Simulation summary

crystal	space group	case	functional	remark	result	lab value
HfZr<sub>2</sub>O<sub>6</sub>	#71	P = 4 GPa	DFT (PBE)	-	mean electron mass 0.83 m_e	-
Ca<sub>2</sub>Si<sub>3</sub>C	#155	-	DFT (PBE)	-	energy of formation -0.11 eV/atom	-
SnPbO<sub>2</sub>	#99	-	PBE+D3(BJ)	-	volume 18.7 Å³/atom	-
VReSe<sub>4</sub>	#187	-	PBE+D3(BJ)	-	density of states within about 0.2 eV of the Fermi level 0.775 states/eV per atom; spin polarisation near the Fermi level -3.17 %; largest spin moment on one atom 0.470 μB	-
LaLuAl<sub>2</sub>O<sub>6</sub>	#121	-	CHGNet 0.3.0 (machine-learned potential)	without LO-TO splitting	top optical phonon 738 cm-1	-
fluorite-type cobalt disilicide	-	-	SCAN	-	lowest optical phonon at the zone centre (negative if imaginary) 325.0 cm⁻¹	-
Fe<sub>2</sub>PtNi	#156	-	PET-OMat-S (machine-learned potential)	without LO-TO splitting	top optical phonon 280 cm-1	-
Pb<sub>2</sub>CGe	#156	-	revPBE	-	density of states within about 0.4 eV of the Fermi level 0.356 states/eV per atom	-
4H-ZnS	P63mc	-0.8% biaxial strain in the (0001) plane	DFT (PBE)	-	volume 20.0 Å³/atom	unstrained ZnS (4-layer polytype, P63mc): volume 19.81 Å³/atom (diffraction)
antimony tritelluride	#166	-	PET-OMat-S+D3(BJ) (machine-learned potential)	-	bulk modulus 26 GPa	bulk modulus 36.1 GPa (alpha, rhombohedral, powder, equation of state from earlier experiments)
Sc<sub>2</sub>AlN<sub>3</sub>	#12	-	HSE06 hybrid DFT	-	calculated band gap 1.63 eV	-
NbWSe<sub>3</sub>S	-	free-standing 2D crystal, under an in-plane biaxial strain of +0.8%	DFT (PBE)	-	calculated band gap 0.00 eV	-
austenite (iron)	-	-	DFT (PBE)	not the ground state	density of states within about 0.2 eV of the Fermi level 1.569 states/eV per atom; mean Fermi velocity 3.672 10⁵ m/s; spin polarisation near the Fermi level 16.33 %; largest spin moment on one atom 1.075 μB	ordered moment 0.7 μB (fcc, for Fe, metastable fcc phase)
CoPd	#166	(10-10) plane strained biaxially by -0.75%	WC	-	net moment 1.09 μB/atom	unstrained CoPd (Fm-3m): saturation moment per atom 1.16 μB (extrapolated to 0 K and infinite field, magnetic induction)
B<sub>6</sub>N<sub>5</sub>P	#8	-	DFT (PBEsol)	-	volume 6.8 Å³/atom	-
Cs<sub>3</sub>VF<sub>8</sub>	#186	-	r2SCAN meta-GGA	-	net moment 0.00 μB/atom	-
V<sub>4</sub>InO<sub>10</sub>	#12	-	PBE+U	-	volume 14.2 Å³/atom	-
W<sub>2</sub>MoO<sub>9</sub>	#65	-	PET-OMAD-S (machine-learned potential)	-	bulk modulus 173 GPa	-
Pt<sub>3</sub>Fe<sub>5</sub>	#99	P = 12 GPa	DFT (PBEsol)	-	calculated band gap 0.00 eV	-
macedonite (lead titanium oxide)	-	-	DFT (PBEsol)	-	lowest optical phonon at the zone centre (negative if imaginary) 87.14 cm⁻¹	-
tetragonal silicon disulfide	#122	(001) plane strained biaxially by -0.8%	GW (G0W0 from PBE)	-	calculated band gap 4.56 eV	-
BiSbS3	C2/m	-	HSE06 hybrid DFT	-	calculated smallest direct gap 0.676 eV	-
ScAl<sub>2</sub>GaO<sub>6</sub>	#146	-	GW (G0W0 from PBE)	-	calculated smallest direct gap 6.682 eV	-
HfSi<sub>3</sub>C<sub>2</sub>Ge<sub>2</sub>	#156	-	DFT (PBE)	-	density of states within about 0.2 eV of the Fermi level 0.329 states/eV per atom	-
HfNbCN	#156	-	LAK	doubtful: it includes the strain energy of another functional's geometry	energy of formation -1.06 eV/atom	-
Nb<sub>2</sub>S<sub>2</sub>SeTe	#156	-	PBE+D3(BJ)	-	volume 20.9 Å³/atom	-
CoPtPdNi	#47	-	r2SCAN meta-GGA	-	net moment 0.96 μB/atom	-
Ge<sub>2</sub>SeTe	#8	(010) plane strained biaxially by -2%	GLLB-SC	-	hole mass (harmonic mean over directions) 0.208 m_e	-
FeAsS	P21/c	-	DFT-LDA	doubtful	hole mass (harmonic mean over directions) 1.635 m_e	-
Sr<sub>2</sub>RuO<sub>2</sub>S<sub>2</sub>	#44	-	SevenNet-l3i5 (machine-learned potential)	-	volume 18.5 Å³/atom	-
anatase titania	-	(001) plane strained biaxially by +3%, remaining dimensions unchanged	DFT (PBEsol)	-	mean distance to the nearest neighbour 1.980 Å; shortest distance from O to its first shell of neighbours 1.980 Å; longest distance from O to its first shell of neighbours 1.984 Å	-
AlGa<sub>2</sub>N<sub>3</sub>	#44	(001) plane strained biaxially by +1%	PBE0@PBE	-	calculated smallest direct gap 4.356 eV	AlGa2N3 (alloy, P63mc): band gap 4.09 eV (film, photoluminescence peak)